First-principles data

KCl, (110)-oriented film, approximately 8 Å thick / PBE+D3(BJ) / theoretical band gap 4.54 eV
Fe2AsPTe6, sheet / RPBE / theoretical band gap 0.00 eV
ordered Mg<sub>0.8</sub>Cd<sub>0.2</sub>S [#119] / HSE / theoretical band gap 3.83 eV
W<sub>3</sub>S<sub>5</sub>Se [#8], 2D sheet, 2-layer stack / HSE06@PBE / theoretical band gap 1.78 eV
WSSe [#160], 2D sheet, 2-layer stack / LDA / theoretical band gap 1.10 eV [measured: WSSe (R3m): optical gap 1.77 eV (film, 1 layer, 295 K, micro-photoluminescence peak)]
CaHfO<sub>2</sub>F<sub>2</sub> [#160], (11-20)-oriented surface, 5.6 Å thick / GGA-PBE (remark: doubtful) / theoretical band gap 4.46 eV
rutile (TiO<sub>2</sub>) / HSEsol / theoretical band gap 3.27 eV [measured: band gap 3.05 eV (rutile, crystalline)]
SrPb<sub>2</sub>MgNb<sub>2</sub>O<sub>9</sub> [#164] / r2SCAN+rVV10 / theoretical band gap 3.29 eV
Ga<sub>2</sub>Al<sub>2</sub>PN<sub>3</sub> [#42] / HSE06@PBE / theoretical band gap 1.98 eV
Ta5VN6 [P-6] / BLYP / theoretical band gap 0.00 eV
ordered W<sub>0.8</sub>Mo<sub>0.2</sub> [#69], (010)-oriented surface, 4.5 Å thick / GGA-PBEsol / theoretical band gap 0.00 eV
NbAs [#109] / AM05 / theoretical band gap 0.00 eV [measured: band gap 0 eV (a metal, no gap)]